Calculated properties

lanthanum yttrium aluminum selenide (LaYAl2Se6) (R32) by PBEsol => formation enthalpy -1.26 eV per atom
strontium lead zirconium oxide (SrPbZr2O6) (Amm2) by MACE-MPA-0+D3(BJ) (machine-learned potential) => formation enthalpy -3.07 eV per atom
wurtzite GaAs (P63mc) by r2SCAN (remark: doubtful: it includes the strain energy of another functional's geometry) => formation enthalpy -0.45 eV per atom; vs experiment: GaAs (F-43m): formation enthalpy = -71 kJ/mol (298 K)
ordered GeSe0.875Te0.125 (C2/m) by PBEsol => formation enthalpy -0.22 eV per atom
TiTaN2 (R-3m) by r2SCAN => formation enthalpy -1.50 eV per atom
Pb3Si3N8 (P-6) by MACE-MPA-0+D3(BJ) (machine-learned potential) => formation enthalpy -0.07 eV per atom
Ir-Al compound IrAl3 (P6_3/mmc) by PBE => formation enthalpy -0.67 eV per atom
Mg2Cd2Se3Te (Cm) by revPBE => formation enthalpy -0.88 eV per atom
CdSiN2 (P3m1) by SevenNet-l3i5 (machine-learned potential) => formation enthalpy -0.12 eV per atom
Ag2AsO3F (C2/c) by PBEsol => formation enthalpy -0.88 eV per atom
TaN (tantalum nitride) (P6_3/mmc) by PBE (remark: doubtful: it includes the strain energy of another functional's geometry) => formation enthalpy -0.92 eV per atom; vs experiment: TaN (hexagonal): formation enthalpy = -251 kJ/mol (298 K)
Ge3Si (Cm) by PBE => formation enthalpy 0.03 eV per atom
Ni-Cu compound NiCu (Cmmm) by PBEsol => formation enthalpy 0.07 eV per atom
Ba2N (R-3m) by LDA => formation enthalpy -0.85 eV per atom
AlBP2 (Amm2) by PBE+D3(BJ) => formation enthalpy 0.22 eV per atom
cubic barium titanate by PBEsol => formation enthalpy -3.21 eV per atom; vs experiment: BaTiO3 (P4mm): formation enthalpy = -394.8 kcal/mol
thorium ruthenium germanide (ThRu2Ge2) (I4/mmm) by r2SCAN => formation enthalpy -0.75 eV per atom
BaS (barium sulfide) (P6_3/mmc), B4-type starting model by r2SCAN => formation enthalpy -2.30 eV per atom; vs experiment: BaS (Fm-3m): formation enthalpy = -460 kJ/mol (298 K, tabulated standard enthalpy)
cubic titanium dioxide (Fm-3m) by PBE => formation enthalpy -2.77 eV per atom; vs experiment: TiO2 (phase not stated): formation enthalpy = -944.7 kJ/mol, or -3.264 eV/atom (298 K)
TiTaN2O (Fmmm) by SCAN (remark: doubtful: it includes the strain energy of another functional's geometry) => formation enthalpy -1.48 eV per atom
PbHgSTe (P3m1) by PBE => formation enthalpy -0.15 eV per atom
AuBiMo2O6 (Pmm2) by PBE (remark: doubtful: it includes the strain energy of another functional's geometry) => formation enthalpy -1.27 eV per atom
lead germanide (PbGe7) (Pmm2) by PET-MAD-S 1.6 (machine-learned potential) => formation enthalpy 0.11 eV per atom
zirconium nickel silicide (ZrNiSi2) (P4/mmm) by LAK => formation enthalpy -0.32 eV per atom
Li2NbSbO6 (R-3) by WC (remark: doubtful: it includes the strain energy of another functional's geometry) => formation enthalpy -2.17 eV per atom
CaSnPb2 (P4/mmm) by PET-OMAD-S (machine-learned potential) => formation enthalpy -0.39 eV per atom
Sc2Ge2O5 (P-3m1) by PBE (remark: doubtful: it includes the strain energy of another functional's geometry) => formation enthalpy -2.13 eV per atom
silver copper nitride (AgCuN) (P6_3/mmc) by PBE => formation enthalpy 0.79 eV per atom
Al2Sc2InN5 (C2/m) by LDA => formation enthalpy -1.47 eV per atom
BaPbTiSnO6 (Aem2) by PBE => formation enthalpy -2.24 eV per atom
mercury zinc telluride (HgZn2Te3) (P3m1) by PBE+D3(BJ) (remark: doubtful: it includes the strain energy of another functional's geometry) => formation enthalpy -0.27 eV per atom
LaLuB6C6 (R3m) by PET-OMat-S (machine-learned potential) (remark: doubtful: it relaxed to a cell whose proportions differ from the given one's by over 8%) => formation enthalpy -0.09 eV per atom